At the GGA-PBE level, ZnCd$_2$MgSe$_4$ [Pm] shows a hole mass (harmonic mean over directions) of 0.292 m_e. According to MACE-MPA-0 (machine-learned potential), Cu$_8$O$_3$S [P$\bar{4}$2m] has a formation energy of -0.39 eV per atom. According to GGA-PBE, TiTa$_5$C$_2$N$_4$ [Cm] has a mean distance from the Ti site to its 3 nearest neighbours of 2.032 Å. According to r²SCAN, AlGa$_7$N$_2$P$_6$ [R3m] has a volume of 17.8 Å³ per atom. At the MACE-MPA-0 (machine-learned potential) level, MgLa2TiO6 [R-3] shows a formation energy of -3.42 eV per atom. At the optB88-vdW level, Ti$_4$HfN$_5$ [Immm] (at 2 GPa) shows a density of states within about 0.2 eV of the Fermi level of 0.423 states/eV per atom. At the rSCAN level, Mo$_3$NbTaTi [Cmm2] shows a density of states within about 0.2 eV of the Fermi level of 0.914 states/eV per atom. At the GGA-PBE level, V$_3$HfSe$_8$ [P1] shows a volume of 21.4 Å³ per atom. At the GGA-PBEsol level, WSi [Cmmm] shows a density of 12.38 g/cm³, a mean distance to the nearest neighbour of 2.540 Å, a lattice constant a of 3.224 Å, a lattice constant b of 4.494 Å, a lattice constant c of 3.926 Å and a mean distance from the Si site to its 14 nearest neighbours of 2.829 Å. At the PET-MAD-S 1.6+D3(BJ) (machine-learned potential) level, zinc-blende HgSe [F-43m] shows a bulk modulus of 48 GPa. Experimentally, it has a bulk modulus of 51.6 GPa (zinc blende, high-pressure elastic constant measurement). At the GFN1-xTB (tight binding) level, a sheet of PbSe (+1.2% biaxial strain in its plane) (remark: without LO-TO splitting) shows a highest zone-center phonon frequency of 201 cm⁻¹. At the GGA-PBEsol level, Ga$_{12}$Th [Fm$\bar{3}$m] shows a lowest optical phonon at the zone centre (negative if imaginary) of -73.45 cm⁻¹. At the rigid-ion Morse (force field) level, BaCaTi2O6 [Pmm2] (remark: doubtful) shows a volume of 12.1 Å³ per atom. At the GGA-PBE level, GaPbAg$_4$La$_2$ [R$\bar{3}$m] shows a volume of 23.9 Å³ per atom. According to optB88-vdW, Cd₂AsBr [P3m1] has a shear modulus (Hill average) of 6.44 GPa, a Young's modulus (Hill average) of 17.93 GPa, an elastic constant C11 of 50.32 GPa, an elastic constant C12 of 37.49 GPa, an elastic constant C13 of 13.44 GPa and an elastic constant C33 of 33.89 GPa. According to GGA-PBE, CoNi3Si8 [Cmmm] has a lattice constant a of 7.663 Å, a lattice constant b of 10.80 Å, a lattice constant c of 3.820 Å, a density of 4.829 g/cm³, a mean distance to the nearest neighbour of 2.324 Å and a shortest distance from Co to its first shell of neighbours of 2.310 Å. At the SCAN level, NbVCN [P3m1] (+3% biaxial strain in the (0001) plane, other dimensions held) shows a calculated band gap of 0.00 eV. At the GGA-PBEsol level, MnFePtNi9 [P4mm] shows a net magnetic moment of 0.99 μB per atom. According to r²SCAN, alpha-tin [Fd$\bar{3}$m] has a bulk modulus of 43 GPa. As measured, it has a bulk modulus of 42.5 GPa (semiconducting form). At the r²SCAN level, ThTi2O6 [C2/c] (remark: without LO-TO splitting) shows a highest zone-center phonon frequency of 733 cm⁻¹. As measured, ThTi2O6 (brannerite (monoclinic), C2/m) has a highest zone-centre phonon of 765 cm⁻¹ (ceramic, Raman spectroscopy). At the vdW-DF-cx level, Sn$_5$Ge$_3$O$_8$ [P4mm] (P4mm order with 17% unlike pairs) shows a calculated smallest direct gap of 0.617 eV. According to r²SCAN, NbTaSc$_2$O$_8$ [P2] (-2.25% uniaxial strain along [001]) has a volume of 11.6 Å³ per atom. At the GGA-PBEsol level, BaSb2O6 [P-31m] shows a static dielectric constant of 9.6. According to Stillinger-Weber (force field), HgCdTe$_2$ [P$\bar{4}$m2] has a volume of 33.8 Å³ per atom.